Calculated properties

- AlOCl (Pmmn): PBEsol energy of formation -2.4 eV per atom [measured: formation enthalpy = -794.8 kJ/mol (powder, 298 K, solution calorimetry)]
- downeyite (SeO2): RPBE energy of formation -0.6 eV per atom [measured: formation enthalpy = -225 kJ/mol (298 K, Kubaschewski thermochemical tables)]
- Tb2Ba3P4S16 (Pbcn): BLYP energy of formation -1.2 eV per atom
- Ir3La (R-3m): HSE06, corrected for spin-orbit coupling energy of formation -0.6 eV per atom
- B19 PtTi (Pmma): HSE06+D3 energy of formation -1.1 eV per atom
- beta-FeNaO2: PET-OMATPES (a learned potential that was trained on r2SCAN), at its own relaxed structure and not DFT's energy of formation -1.7 eV per atom [measured: formation enthalpy = -698.3 kJ/mol (orthorhombic, 298 K)]
- Ag6Mo10O33 (P-1): r2SCAN+D3 energy of formation -1.7 eV per atom
- LiN3 (C2/m): revPBE energy of formation 0.0 eV per atom [measured: formation enthalpy = 2.6 kcal/mol, or 0.0282 eV/atom (298 K)]
- cubic Laves phase Pt2Nd: rVV10 energy of formation -1.0 eV per atom [measured: formation enthalpy = -293.8 kJ/mol, or -1.015 eV/atom (powder, direct synthesis calorimetry)]
- TmIn3 (Pm-3m): PET-OMat (a learned potential that was trained on PBE), at its own relaxed structure and not DFT's energy of formation -0.4 eV per atom
- wurtz-stannite GaCd2AgS4: vdW-DF2 energy of formation -0.6 eV per atom
- Pb4V2O4(Se2O5)(SeO3)4 (Fdd2): BEEF-vdW energy of formation -1.3 eV per atom